RPBE run on c-Si, (111) surface, 12.6 Å thick hydrogen-passivated film (remark: doubtful: it includes the strain energy of another functional's geometry) finished: excess energy per unit surface area vs. the bulk and free H2 molecules = 0.096 J/m^2
PBEsol run on ordered Hf0.5Ti0.5Ge (Amm2, No. 38) finished: lattice parameter along the a axis = 7.478 Å, lattice constant b = 3.803 Å, unit-cell edge length c = 4.773 Å, density = 9.092 g/cm^3, nearest-neighbor distance averaged over all atoms = 2.639 Å, shortest interatomic distance = 2.606 Å
PBEsol run on ordered GaP0.4As0.6 (Imm2, No. 44) (remark: doubtful) finished: ε(0) = 15
LDA run on 2H-CuGaO2 (P63/mmc), (10-10) surface, 5.1 Å film finished: surface energy γ = 0.9 J/m^2
PBE run on Al2AgCo (P4/mmm, No. 123) finished: magnetic moment = 0.1 μ_B/atom
WC run on ZnLiP (F-43m, No. 216), (110) surface, d_slab = 6.1 Å finished: calculated E_gap = 0.6 eV [measured: bulk ZnLiP (F-43m): band gap 2.04 eV (direct)]
r2SCAN run on ordered GeS0.5Te0.5 (Cm, No. 8), (010) surface, d_slab = 6.0 Å finished: EA = 4.2 eV
PBE run on MgBeO2 (P3m1, No. 156), (11-20) surface, d_slab = 6.1 Å finished: surface energy γ = 0.6 J/m^2
r2SCAN run on PtZrSi2 (Pmc21, No. 26), (010) surface, d_slab = 20.8 Å finished: vacuum work function = 3.1 eV
r2SCAN run on MoSi (P213, No. 198), (001) surface, d_slab = 9.7 Å (remark: doubtful: it includes the strain energy of another functional's geometry) finished: surface energy γ = 2.3 J/m^2
PBEsol run on Ti3WC4 (R-3m, No. 166), vanadium dopant on a titanium site (site 1 of 2), 8.33% V-doped finished: lattice parameter along the a axis = 3.033 Å, unit-cell edge length c = 29.85 Å, average distance from the dopant site to its 6 nearest neighbors = 2.115 Å, relative variation of the volume per atom = -0.713 %
WC run on rutile WO2 (P42/mnm, No. 136), (100) surface, d_slab = 10.0 Å finished: surface energy γ = 1.9 J/m^2
optB88-vdW run on ordered TiMo0.5W0.5Fe4 (P3m1, No. 156) (remark: doubtful) finished: D(E) averaged from about 0.4 eV below to about 0.4 eV above E_F = 1.366 states/eV per atom, near-E_F spin polarization = 0.98 %, maximum atom-resolved spin moment = 0.647 μ_B
LDA run on InScO3 (R-3, No. 148) finished: electron effective mass m* = 0.45 m_0
PBE+D3(BJ) run on Sn2NbS4Se2 (Cm, No. 8), freestanding sheet, 1 monolayer finished: nearest-neighbor distance averaged over all atoms = 2.530 Å, geometric thickness (center to center of the outermost atoms) = 3.253 Å, lattice parameter along the a axis = 3.615 Å, lattice constant b = 19.54 Å
LDA run on TiSi (Cmmm, No. 65), (010) surface, d_slab = 6.2 Å finished: calculated E_gap = 0.0 eV [measured: bulk TiSi (Pnma): band gap 0 eV (metallic, no gap)]
r2SCAN run on ordered Ga0.5Al0.5P0.625As0.375 (Cm, No. 8), carbon dopant on a phosphorus site (C_P) (site 2 of 5), substitution level 1/10 finished: lattice parameter along the a axis = 25.58 Å, lattice constant b = 3.864 Å, unit-cell edge length c = 6.701 Å, average distance from the dopant site to its 4 nearest neighbors = 2.034 Å, relative variation of the volume per atom = -3.131 %
PBEsol run on anticotunnite Na2S finished: heat of formation = -1.1 eV atom⁻¹ [measured: Na2S (cubic, Fm-3m): formation enthalpy -372 kJ/mol (298 K)]
PBE run on CeSi (Pnma, No. 62) finished: cell volume per atom = 23 Å³/atom [measured: volume 24.42 Å³/atom (diffraction)]
LDA run on ordered Sn1.5Ge0.5SiN4 (Imm2, No. 44), neutral tin monovacancy (V_Sn) (6-fold site), supercell of 28 atoms (remark: doubtful: the moment doesn't fit the electron count, so bands are partly filled on this k-mesh) finished: net magnetic moment of the simulation cell (spin only) = 3.876 μ_B, maximum atom-resolved spin moment = 0.218 μ_B
rev-vdW-DF2 run on Co2NbScSb2 (R3m, No. 160), lutetium dopant on a scandium site (Lu_Sc), substitution level 1/4 (remark: doubtful: it includes the strain energy of another functional's geometry) finished: ΔE_sub = 0.3 eV
RPBE run on ordered W0.5Mo0.5N (Pmm2, No. 25), (110) surface, d_slab = 9.1 Å finished: D(E) averaged from about 0.2 eV below to about 0.2 eV above E_F = 0.663 states/eV per atom
PET-OMat-S (machine-learned potential) run on GaMnV2O6 (R3, No. 146) finished: maximum zone-centre vibrational frequency of the computational cell = 709.5 1/cm
PBEsol run on ordered Cd0.75Hg0.25S0.25Te0.75 (P3m1, No. 156), neutral tellurium-on-sulfur antisite (Te_S), supercell of 32 atoms finished: average nearest-neighbor outward relaxation at the defect site = 0.195 Å, largest host-atom relaxation distance = 0.248 Å